Task: estimate the DFT-PBEsol result for orthorhombic Al4ZrTiO10 [Amm2].
Answer: energy of formation -3.1 eV/atom

Q: What does DFT-r2SCAN give for cubic Li4Ta3NbO12 [Im-3m]?
A: The energy of formation is -2.8 eV/atom.

Q: What does DFT-HSE06 give for tetragonal V2FeGaN [P4/mmm] (remark: doubtful)?
A: The net moment is 0.0 μB/atom.

Q: What does HSEsol give for trigonal TiZr3S4Se4 [P3m1] (+0.5% uniaxial strain along [1-100])?
A: The computed band gap is 0.8 eV.

Task: estimate the AM05 result for tetragonal Zr2V4TaMoGe4 [I4mm] (on the lattice of Zr2Ti4TaMoGe4).
Answer: density of states within about 0.4 eV of the Fermi level 0.614 states/eV per atom

Task: estimate the PET-OMat-S (machine-learned potential) result for TiS2 [Pa-3] (remark: doubtful: it includes the strain energy of another functional's geometry).
Answer: energy of formation -1.0 eV/atom
Experiment gives TiS2 (P-3m1) a formation enthalpy of -407 kJ/mol (powder, thermochemical tables of Kubaschewski et al.).

Q: What does AM05 give for rhombohedral La2OSeF2 [R-3m] (at 16 GPa)?
A: The computed band gap is 3.0 eV.

Q: What does DFT-PBEsol give for orthorhombic Ru5Ni [Cmmm]?
A: The elastic Debye temperature is 545.7 K.

Q: What does DFT-PBEsol give for tetragonal UPSe [P4/nmm]?
A: The density of states within about 0.2 eV of the Fermi level is 1.936 states/eV per atom, the spin polarisation near the Fermi level is 79.02 % and the largest spin moment on one atom is 1.965 μB.
Experimentally, UPSe (P4/nmm) has an ordered moment of 1.4 μB (ZrSiS type, for U).

Q: What does PET-OMat-S (machine-learned potential) give for orthorhombic Pb2SeS3 [Pmc21]?
A: The energy of formation is -0.3 eV/atom.

Q: What does DFT-r2SCAN give for rhombohedral Ru5Pt2Ni [R-3m]?
A: The volume is 14 Å³/atom.

Task: estimate the DFT-r2SCAN result for Ag2AuCu5 [Immm].
Answer: density of states within about 0.4 eV of the Fermi level 0.258 states/eV per atom and energy relative to the Cmmm order -9.948 meV/atom

Q: What does HISS give for Sc5P4S [I4/mmm] (at 9 GPa)?
A: The computed band gap is 0.0 eV.

Q: What does DFT-PBEsol give for rhombohedral Mn2PdNiSb2 [R3m] (+1% biaxial strain in the (0001) plane)?
A: The lattice constant a is 4.252 Å, the lattice constant c is 20.61 Å, the density is 8.003 g/cm³, the mean distance to the nearest neighbour is 2.539 Å, the shortest distance from Pd to its first shell of neighbours is 2.621 Å and the longest distance from Pd to its first shell of neighbours is 2.666 Å.

Q: What does SevenNet-l3i5 (machine-learned potential) give for tetragonal HfCuSi2 [P4/nmm]?
A: The volume is 15 Å³/atom.

Q: What does DFT-r2SCAN give for monoclinic FeCo4Pd8 [C2/m] (at 8 GPa)?
A: The spin polarisation near the Fermi level is -62.17 % and the largest spin moment on one atom is 3.359 μB.